DFT results

Within DFT (r2SCAN), BaCaZnF6 (barium calcium zinc fluoride) (space group No. 74) is found to have a rate of change of the band gap with pressure of 32.4 meV/GPa, a theoretical dE_g/d ln V of -2.37 eV, a theoretical direct-gap volume deformation potential aV of -2.59 eV and a bulk modulus of 73.0 GPa.
Within DFT (r2SCAN), Ce2ZrS5 (cerium zirconium sulfide) (space group No. 62) is found to have a rate of change of the band gap with pressure of -27.5 meV/GPa, a theoretical dE_g/d ln V of 2.02 eV, a theoretical direct-gap volume deformation potential aV of 2.02 eV, a fractional change in magnetic moment per fractional change in volume of 0.12 and a bulk modulus of 73.6 GPa.
HgCdAsBr (space group No. 51) was studied in r²SCAN+rVV10, where its rate of change of the band gap with pressure equals 102 meV/GPa, its theoretical dE_g/d ln V equals -2.30 eV, its theoretical direct-gap volume deformation potential aV equals -2.07 eV and its bulk modulus equals 22.6 GPa.
zircon-type YVO4 was studied in DFT (r2SCAN), where its rate of change of the band gap with pressure equals 7.1 meV/GPa, its theoretical dE_g/d ln V equals -0.98 eV, its theoretical direct-gap volume deformation potential aV equals -0.98 eV and its bulk modulus equals 137 GPa. As measured, it has a pressure slope of the gap of 18.7 meV/GPa (by optical absorption, on a single crystal) and a bulk modulus of 138 GPa.
K6HgS4 (potassium mercury sulfide) (space group No. 186) was studied in r²SCAN+rVV10, where its rate of change of the band gap with pressure equals 36.3 meV/GPa, its theoretical dE_g/d ln V equals -0.88 eV, its theoretical direct-gap volume deformation potential aV equals -0.88 eV and its bulk modulus equals 24.2 GPa.
cubic K2SiF6 was studied in DFT (r2SCAN), where its rate of change of the band gap with pressure equals 220 meV/GPa, its theoretical dE_g/d ln V equals -5.43 eV, its theoretical direct-gap volume deformation potential aV equals -5.43 eV and its bulk modulus equals 24.7 GPa.
Within r²SCAN+rVV10, CaLa2Te4 (space group P2/m) is found to have a rate of change of the band gap with pressure of -95.6 meV/GPa, a theoretical dE_g/d ln V of 3.12 eV, a theoretical direct-gap volume deformation potential aV of 3.12 eV and a bulk modulus of 32.6 GPa.
Within r²SCAN+rVV10, BaWS4 (barium tungsten sulfide) (space group No. 14) is found to have a rate of change of the band gap with pressure of -39.9 meV/GPa, a theoretical dE_g/d ln V of 1.12 eV, a theoretical direct-gap volume deformation potential aV of 1.12 eV and a bulk modulus of 28.0 GPa.
Within r²SCAN+rVV10, C9H6CoN6O2 (space group C2/m) is found to have a rate of change of the band gap with pressure of -3.3 meV/GPa, a theoretical dE_g/d ln V of 0.05 eV, a theoretical direct-gap volume deformation potential aV of 0.19 eV, a fractional change in magnetic moment per fractional change in volume of 0.05 and a bulk modulus of 15.1 GPa.
Within r²SCAN+rVV10, C20H22Mo2N2O8 (space group No. 2) is found to have a rate of change of the band gap with pressure of 34.1 meV/GPa, a theoretical dE_g/d ln V of -0.44 eV, a theoretical direct-gap volume deformation potential aV of -0.55 eV and a bulk modulus of 12.8 GPa.
ReH7C2O5 (space group No. 2) was studied in r²SCAN+rVV10, where its rate of change of the band gap with pressure equals -21.3 meV/GPa, its theoretical dE_g/d ln V equals 0.41 eV, its theoretical direct-gap volume deformation potential aV equals 0.00 eV and its bulk modulus equals 19.2 GPa.
Within DFT (r2SCAN), SrSiF6 (space group No. 166) is found to have a rate of change of the band gap with pressure of 96.5 meV/GPa, a theoretical dE_g/d ln V of -6.82 eV, a theoretical direct-gap volume deformation potential aV of -6.82 eV and a bulk modulus of 70.6 GPa.